Q: What does DFT-r2SCAN give for a C$_\text{N}$ center (site 5 of 5) in Sc$_3$In$_3$Ga$_2$N$_8$ (C2/m, monoclinic) (1-in-24 replacement)?
A: The total magnetic moment per cell is 1 Bohr magnetons and the largest local magnetic moment (spin contribution) is 0.518 Bohr magnetons.

Task: estimate the DFT-HSE06 result for a Zn$_\text{i}^{0}$ center in CaZnPH (R$\bar{3}$m, rhombohedral) (32-site supercell).
Answer: calculated largest spacing between adjacent energy levels near the Fermi level 0.703 eV and calculated HOMO-LUMO gap 0.703 eV

Q: What does OFR2 give for La$_3$Pd (Cmcm, orthorhombic)?
A: The density of states within about 0.4 eV of the Fermi energy is 1.371 states/eV per atom.

Q: What does MACE-MPA-0 (machine-learned potential) give for a neutral Sn-on-S antisite (next to 1 Cu, 1 In and 2 Sn) in AgCuIn2Sn2S8 (Imm2) (28-atom cell, from the pure elements)?
A: The formation energy is 1.7 eV.

Q: What does optB88-vdW give for the (11-20) surface of TiW6 (R-3) (11.8 Å film)?
A: The electron work function is 4.3 eV.

Task: estimate the SevenNet-0+D3(BJ) (machine-learned potential) result for Li4Ta7Nb5O32 (P1).
Answer: incompressibility 100 GPa

Task: estimate the DFT-r2SCAN result for a V$_\text{O}^{0}$ center (site 3 of 4) in SnGe$_3$O$_8$ (P2/m, monoclinic) (48-atom host supercell, chemical potentials taken from the elemental phases).
Answer: formation energy 5.2 eV

Task: estimate the DFT-r2SCAN result for the (110) surface of Ba4MgIn (P4/mmm) (9.0 Å film).
Answer: surface formation energy 0.4 J/m²

Q: What does DFT-r2SCAN give for a Sn$_\text{C}$ center in Si$_2$CN$_4$ (Aea2, orthorhombic) (1-in-4 replacement)?
A: The ΔE$_{sub}$ is 4.0 eV.

Q: What does DFT-r2SCAN give for a Ta$_\text{Sr}$ center in Sr$_2$SnO$_4$ (Cmce, orthorhombic) (1-in-8 replacement)?
A: The ΔE$_{sub}$ is 3.3 eV.

Task: estimate the DFT-PBEsol result for BaIrO$_3$ (10$\bar{1}$0) (P6$_3$mc, hexagonal) (slab thickness = 9.9 Å).
Answer: surface formation energy 0.5 J/m²

Q: What does DFT-PBEsol give for BaCuSn$_2$ (Cmcm, orthorhombic)?
A: The density of states within about 0.2 eV of the Fermi energy is 0.439 states/eV per atom.

Task: estimate the DFT-r2SCAN result for HfZr$_5$VSb$_2$ (Amm2, orthorhombic).
Answer: polycrystalline longitudinal elastic wave velocity v$_l$ 4.620 km s⁻¹, polycrystalline shear wave velocity 2.330 km s⁻¹ and Θ$_D$ (elastic) 278.7 K

Task: estimate the r2SCAN+D3(BJ)-ATM result for the (010) surface of K2SrCd2O4 (C2/m) (5.6 Å film).
Answer: calculated lowest direct bandgap 1.866 eV

Task: estimate the DFT (LDA) result for MnFe$_6$Ge$_6$ (P6/mmm, hexagonal).
Answer: density of states within about 0.4 eV of the Fermi energy 1.163 states/eV per atom, DOS spin polarization near E$_F$ -31.59 % and largest local magnetic moment (spin contribution) 1.362 Bohr magnetons

Task: estimate the r2SCAN+D3(BJ)-ATM result for Ca$_2$Zn$_3$In (010) (Cm, monoclinic) (slab thickness = 6.8 Å).
Answer: electron work function 3.7 eV

Q: What does DFT-HSE06 give for an Au$_\text{Cd}$ center in CdZnSi$_2$P$_4$ (I$\bar{4}$, tetragonal) (1-in-5 replacement)?
A: The calculated largest spacing between adjacent energy levels near the Fermi level is 1.247 eV, the calculated HOMO-LUMO gap is 0.311 eV, the total magnetic moment per cell is 1 Bohr magnetons and the largest local magnetic moment (spin contribution) is 0.174 Bohr magnetons.

Q: What does DFT-r2SCAN give for Ta$_5$Cu$_4$Ge$_4$ (101) (I4/m, tetragonal) (slab thickness = 3.4 Å)?
A: The surface formation energy is 2.2 J/m².

Q: What does DFT-r2SCAN give for Ba$_2$SrSeO$_6$ (110) (Fm$\bar{3}$m, cubic) (slab thickness = 8.8 Å)?
A: The IP is 4.9 eV.

Task: estimate the HSEsol result for NiCu (100) (Pnma, orthorhombic) (slab thickness = 10.5 Å) (remark: doubtful).
Answer: electron work function 4.5 eV

Q: What does HSEsol give for Sc$_2$Te$_3$ (010) (C2/m, monoclinic) (slab thickness = 18.2 Å)?
A: The IP is 5.2 eV.

Q: What does rev-vdW-DF2 give for Ca$_2$PtAu (010) (Amm2, orthorhombic) (slab thickness = 3.9 Å)?
A: The electron work function is 2.7 eV.

Task: estimate the vdW-DF3-opt2 result for the (001) surface of YAu2 (I4/mmm) (13.4 Å film).
Answer: surface formation energy 1.4 J/m²

Measurements on bulk Ca2CdAs2 (Cmc21) find a band gap of 1.0 eV (UV/vis absorption).
Task: estimate the HSEsol result for the (100) surface of Ca2CdAs2 (Cmc21) (8.6 Å film).
Answer: calculated bandgap 1.0 eV